{"compound": "NaNbO3", "space_group": "R3c", "method": "PBEsol", "mean atomic volume [A^3/atom]": 12.1, "measured": "volume 11.93 Å³/atom (84 K, diffraction)"}
{"compound": "SrCdVO4", "space_group": "I4mm", "method": "PET-OMat-S (machine-learned potential)", "remark": "doubtful: it relaxed to a cell whose proportions differ from the given one's by over 8%", "lowest zone-centre optic mode frequency (negative when imaginary) [1/cm]": -66.55}
{"compound": "Ag12Cd3Fe", "space_group": "Pmm2", "method": "PBE", "highest spin moment of any atom [μ_B]": 3.070}
{"compound": "ZrTiO4", "space_group": "P2/c", "system": "+2% biaxial strain in the (010) plane, other dimensions held", "method": "PBE", "E_strained − E_unstrained [meV per atom]": 11.64, "average in-plane stress (σxx + σyy)/2 (tensile > 0) [GPa]": 6.826}
{"compound": "Li3Ag3PAs", "space_group": "P3m1", "system": "+1% uniaxial strain along [0001]", "method": "RPBE", "DOS near EF (about ±0.2 eV) [states/eV per atom]": 0.042}
{"compound": "AsGa3PSb", "space_group": "Cm", "method": "PBEsol", "mean atomic volume [A^3/atom]": 23.5}
{"compound": "GeO4Sn", "space_group": "Cmmm", "system": "+3% uniaxial strain along [010], other dimensions held", "method": "PBEsol", "E_strained − E_unstrained [meV per atom]": 11.46, "applied uniaxial stress (σ > 0 for tension) [GPa]": 11.29}
{"compound": "Cu3Ir3V2", "space_group": "P-4m2", "method": "WC", "magnetic moment [μ_B/atom]": 0.18}
{"compound": "Fe2Ga7La3", "space_group": "Cmmm", "method": "PBE", "highest spin moment of any atom [μ_B]": 1.920}
{"compound": "InN2Y", "space_group": "Cm", "method": "PBEsol", "theoretical density [g/cc]": 7.164, "average nearest-neighbor distance ⟨dNN⟩ [Å]": 2.336, "lattice parameter a [Å]": 17.23, "unit-cell parameter b [Å]": 3.396, "lattice constant c [Å]": 5.846, "lattice angle β of the conventional cell [°]": 109.6}
{"compound": "IrO4Ti", "space_group": "I-4m2", "method": "PBE", "mean atomic volume [A^3/atom]": 12.2}
{"compound": "Ga2Pd2Sm", "space_group": "I4/mmm", "system": "-1.6% uniaxial strain along [100]", "method": "MACE-MPA-0 (machine-learned potential)", "E_strained − E_unstrained [meV per atom]": 0.634, "applied uniaxial stress (σ > 0 for tension) [GPa]": -0.638}
{"compound": "rutile TiO2", "space_group": "P42/mnm", "method": "PBE", "calculated minimum vertical band gap [eV]": 1.823, "measured": "smallest direct gap 3.2 eV (rutile)"}
{"compound": "AsNi2P", "space_group": "Amm2", "method": "MACE-MPA-0 (machine-learned potential)", "mean atomic volume [A^3/atom]": 13.6}
{"compound": "PtSiZr", "space_group": "Pnma", "method": "PET-OMat-S (machine-learned potential)", "mean atomic volume [A^3/atom]": 16.5, "measured": "volume 16.17 Å³/atom (295 K, diffraction)"}
{"compound": "AlH4Tl", "space_group": "I4/mcm", "system": "+3% biaxial strain in the (001) plane", "method": "PW91", "calculated electronic band gap [eV]": 0.17}
{"compound": "Ru3W", "space_group": "Pm-3m", "system": "on the lattice of NbRu3", "method": "PBEsol", "bulk modulus B0 [GPa]": 305}
{"compound": "GeBiSb3S7", "space_group": "P3m1", "method": "HSE06@PBE", "calculated minimum vertical band gap [eV]": 0.773}
{"compound": "AlFe3H", "space_group": "Pm-3m", "method": "PET-OMat-S (machine-learned potential)", "formation enthalpy [eV per atom]": -0.18}
{"compound": "NiO", "space_group": "R-3m", "method": "TASK", "highest spin moment of any atom [μ_B]": 1.616, "measured": "ordered moment 2 μB (rhombohedral, for Ni, neutron diffraction)"}
{"compound": "GaInO4Zn", "space_group": "R3m", "system": "-1% biaxial strain in the (0001) plane", "method": "PBEsol", "mean atomic volume [A^3/atom]": 11.6}
{"compound": "NbO2", "system": "ultrathin sheet, +1% biaxial strain in its plane", "method": "PBE", "average nearest-neighbor distance ⟨dNN⟩ [Å]": 2.093, "vertical height h between the lowest and highest atoms [Å]": 2.342, "minimum distance from Nb to its nearest neighbors [Å]": 2.093, "maximum distance from Nb to its first-shell neighbors [Å]": 2.093}
{"compound": "WZ InP", "method": "GFN1-xTB (tight binding)", "GH [GPa]": 25.76, "Young's modulus (Voigt–Reuss–Hill average) [GPa]": 68.58, "elastic constant C11 [GPa]": 103.8, "elastic constant C12 [GPa]": 51.51, "elastic constant C13 [GPa]": 43.18, "elastic constant C33 [GPa]": 126.4, "measured": "InP (F-43m): Young's modulus 95 GPa (polycrystal); InP (zincblende, F-43m): shear modulus 36.5 GPa (isotropic polycrystal average)"}
{"compound": "Al2Co2TiW", "space_group": "C222_1", "method": "AM05", "remark": "doubtful: it includes the strain energy of another functional's geometry", "formation enthalpy [eV per atom]": -0.35}
{"compound": "MgCd2HgS4", "space_group": "Cm", "method": "PBEsol", "CBM effective mass [m_0]": 0.13}
{"compound": "MgSrO4", "space_group": "I422", "method": "r2SCAN", "harmonic mean of the directional hole effective masses [m_0]": 1.418}
{"compound": "WMo3Te8", "space_group": "Pmm2", "method": "rVV10", "calculated minimum vertical band gap [eV]": 0.814}
{"compound": "AsCuF3Li4", "space_group": "P6/mmm", "method": "PBEsol", "lattice parameter a [Å]": 5.166, "lattice constant c [Å]": 4.921, "theoretical density [g/cc]": 3.260, "average nearest-neighbor distance ⟨dNN⟩ [Å]": 1.986, "minimum distance from Li to its nearest neighbors [Å]": 1.850, "maximum distance from Li to its first-shell neighbors [Å]": 1.850}
{"compound": "CaH4Mg", "space_group": "P2_1/m", "method": "PBE", "mean atomic volume [A^3/atom]": 10.7}
{"compound": "NiAs-type MoN", "system": "+1.5% biaxial strain in the (10-10) plane", "method": "PBE", "lattice constant c [Å]": 5.770, "theoretical density [g/cc]": 8.885, "average nearest-neighbor distance ⟨dNN⟩ [Å]": 2.191, "minimum distance from N to its nearest neighbors [Å]": 2.191, "maximum distance from N to its first-shell neighbors [Å]": 2.199, "strain perpendicular to the (10-10) plane [%]": -1.053, "measured": "unstrained MoN (hexagonal): density 9.18 g/cm³ (theoretical density)"}
{"compound": "Pb4SSe3", "space_group": "I4/mmm", "method": "PET-MAD-S 1.6 (machine-learned potential)", "maximum zone-centre phonon frequency ω_max of the modelled cell [1/cm]": 188.6, "energy difference ΔE with respect to the P4/mmm ordered configuration [meV per atom]": 0.360}
{"compound": "ZrTi4N5", "space_group": "C2/m", "system": "-2% uniaxial strain along [010]", "method": "PBEsol", "lattice parameter a [Å]": 10.12, "unit-cell parameter b [Å]": 2.965, "lattice constant c [Å]": 7.472, "theoretical density [g/cc]": 6.018, "average nearest-neighbor distance ⟨dNN⟩ [Å]": 2.080, "minimum distance from Ti to its nearest neighbors [Å]": 2.062}